DFT results

S₃SeVW (P3m1), -0.8% biaxial strain in the (0001) plane by PBE+D3(BJ) → net magnetic moment μ 0.13 μB per atom
hcp Hf (P63/mmc) by RPBE (remark: without LO-TO splitting) → highest phonon wavenumber at q = 0 (without LO–TO splitting) 99 cm⁻¹
wurtzite aluminum arsenide (P6₃mc), +3% biaxial strain in the (0001) plane, other dimensions held by GW (G₀W₀@LDA) → calculated lowest direct bandgap 1.746 eV [experimental value: unstrained AlAs (F-43m): smallest direct gap = 3.01 eV (300 K)]
molybdenum monocarbide (P6₃/mmc), at 10 GPa by CHGNet 0.3.0 (machine-learned potential) → cell volume per atom 10.3 Å3/atom
AgLiS (Pnma) by PET-OMAD-S (machine-learned potential) → heat of formation -0.61 eV atom⁻¹
BePb₂S₂Se (P3m1) by r2SCAN → calculated band-gap energy 0.87 eV
GaB2P3 (I-4m2) by PBE0@PBE → calculated lowest direct bandgap 1.902 eV
AlN₃ScY (I4mm) by MACE-MPA-0 (machine-learned potential) → lowest ω_opt(Γ) (< 0 if imaginary) -292.2 cm⁻¹
ordered CsI₀.₅Br₀.₅ (Fm3̄m), +1.6% biaxial strain in the (001) plane by PBE → calculated band-gap energy 4.13 eV
Na₂O₁₂SrV₄ (P4/nbm), +3% uniaxial strain along [110], other dimensions held by PBEsol → elastic strain energy 2.786 meV per atom, σ_uniaxial (tensile > 0) 2.168 GPa
Ga₂LaS₆Y (R32), at 15 GPa by PET-OMAD-S (machine-learned potential) → cell volume per atom 17.5 Å3/atom
wurtzite ZnSe (P63mc) by r2SCAN (remark: doubtful: it includes the strain energy of another functional's geometry) → total energy per atom referenced to the zinc-blende (B3) structure 4.17 meV per atom
CuMnO₄Pb₂ (P4/mmm) by vdW-DF-C09 → highest spin moment of any atom 3.371 Bohr magnetons
Fe₂NiPt (Pmm2) by PBEsol → density of states within about 0.4 eV of the Fermi energy 0.871 states/eV per atom, spin polarisation in the vicinity of the Fermi level -33.94 %, highest spin moment of any atom 2.765 Bohr magnetons
MgInAlO4 (R3m), at 3 GPa by RPBE → calculated band-gap energy 2.86 eV
Ag₃NaS₂ (Ibam) by PBEsol → hole effective mass mh* harmonically averaged over directions 0.418 m0
BaIn₂Ni₄Si₄ (I4̄2m) by PBE → cell volume per atom 17.0 Å3/atom
AlB₂GaN₄ (Cm), -3% biaxial strain in the (100) plane by r2SCAN → longest Ga bond length in the first coordination shell 1.893 angstrom, strain perpendicular to the (100) plane 1.519 %
Nb4AsP3 (Pmm2), +1.5% uniaxial strain along [010] by r²SCAN+rVV10 (remark: doubtful) → density of states within about 0.2 eV of the Fermi energy 0.119 states/eV per atom
ordered Ge₀.₅Si₀.₅O₂ (P2₁), -3.6% biaxial strain in the (100) plane by PBE → a-axis lattice constant 5.099 angstrom, b 4.916 angstrom, lattice parameter c 6.878 angstrom, mass per unit volume 3.173 g/cm3
Cd₅MgO₆ (Cm) by HSE06@PBE → calculated band-gap energy 1.36 eV
Se (P3121), +1.5% biaxial strain in the (0001) plane by PBE+D3(BJ) → strain perpendicular to the (0001) plane -0.768 %
RuSi₄Ti (R3̄m) by PBEsol → cell volume per atom 15.3 Å3/atom
OSn₆ (P3̄1c) by SevenNet-0 (machine-learned potential) → cell volume per atom 23.5 Å3/atom
BaSrHf2O6 (Pmm2) by r2SCAN → electron effective mass 0.49 m0
As₄CaPd₄Sr (C2/m) by SevenNet-0 (machine-learned potential) → cell volume per atom 20.0 Å3/atom
HfN (F-43m) by LDA → heat of formation -1.79 eV atom⁻¹ [experimental value: HfN (cubic, Fm-3m): formation enthalpy = -88.24 kcal/mol]
cubic perovskite cesium lead fluoride, +1.5% uniaxial strain along [001], other dimensions held by HSE06 → calculated lowest direct bandgap 3.732 eV
α-LiAlO2 (R-3m), -0.5% uniaxial strain along [0001] by PBE (remark: without LO-TO splitting) → highest phonon wavenumber at q = 0 (without LO–TO splitting) 704 cm⁻¹
WCoSi (Amm2), +1.6% uniaxial strain along [010] by PBE → cell volume per atom 12.5 Å3/atom
bcc silver by GFN1-xTB (tight binding) → cell volume per atom 19.1 Å3/atom [experimental value: Ag (Fm-3m): volume = 16.87 Å³/atom (diffraction)]
Ge₂H₂O₃ (R3̄), +1.5% shear strain between [11-20] and [1-100] by HSE06@PBE → calculated lowest direct bandgap 6.375 eV